DFT results

Compound  Symmetry  System  Functional  Remark  Volume [Å3/atom]  measured
AlInN2  P-4m2, #115  -  PET-MAD-S 1.6 (machine-learned potential)  -  12.8  -
Ba3BN3  P4/mmm, #123  -  WC  -  20.6  -
1T-VS2  P-3m1  -1.2% uniaxial strain along [11-20]  LDA  -  15.4  -
Mg3Cd3Se2Te4  P3m1, #156  -  PET-MAD-S 1.6 (machine-learned potential)  -  31.9  -
CdTl4P4S  R3m, #160  at a pressure of 0.5 GPa  HISS  -  26.1  -
SiSbH  P3m1, #156  -  PBEsol+D3(BJ)  doubtful: it relaxed to a cell whose proportions differ from the given one's by over 8%  20.6  -
KNbSe2  P63/mmc, #194  -  BEEF-vdW  -  23.6  volume 22.34 Å³/atom (diffraction)
CsKPbF6  P3m1, #156  biaxial ε∥ = -3%, (0001) plane  r2SCAN  -  17.7  -
L12 FePd3  -  at a pressure of 10 GPa  PBEsol  -  13.4  -
SrRuTeO6  P312  -  r2SCAN+D3(BJ)  -  14.0  -
SrSb2SnO6  R3, #146  at a pressure of 4 GPa  PET-MAD-S 1.6 (machine-learned potential)  -  14.7  -
Cu2ZnGeS3Te  Cm, #8  -  SevenNet-l3i5+D3(BJ) (machine-learned potential)  -  20.1  -
V3Zn6Al2Ga  C2/m, #12  -  HISS  -  13.7  -
Sb2AlP2As  P-3m1  -  r2SCAN  -  20.8  -
CaAg2  Imma, #74  biaxial ε∥ = +3%, (010) plane  LDA  -  22.1  unstrained CaAg2 (Imma): volume 23.05 Å³/atom (diffraction)
Sc4As3Se  Pm-3m, #221  -  optB88-vdW  -  20.5  -
Nb3CoIr2Al6  Cmmm, #65  -  OFR2  -  14.5  -
BaAl2PtSi  I4mm, #107  -  PET-OMAD-S (machine-learned potential)  -  20.6  -
TaRhNi4  F-43m, #216  biaxial ε∥ = +1.5%, (001) plane  HSE06  -  12.0  -
Hf3N4  C2/m, #12  -  PBEsol  -  13.0  Hf3N4 (I-43d): volume 10.75 Å³/atom (diffraction)
Ag4SnSb  P4/mmm  -  HSE06  -  20.5  -
Pd3Pt5  Amm2, #38  -  r2SCAN  -  15.2  -
Al3PAsSb  P3m1, #156  -  r2SCAN  -  24.1  -
AgIn  P63/mmc, #194  -  rSCAN  -  22.8  -